B2AsSb (P-4m2), +1.2% biaxial strain in the (001) plane by PBE+D4 => volume 16 Å³ per atom
stishovite (silica) (P4<sub>2</sub>/mnm), external pressure of 4 GPa by LDA => volume 8 Å³ per atom [experiment: SiO2 (P42/mnm) at ambient pressure: volume 7.76 Å³/atom (diffraction)]
AlSb (F-43m) by PET-OMAD-S (machine-learned potential) => volume 29 Å³ per atom [experiment: volume 28.86 Å³/atom (diffraction)]
B1 strontium telluride, uniaxially strained by -3% along [001] by PBEsol => volume 35 Å³ per atom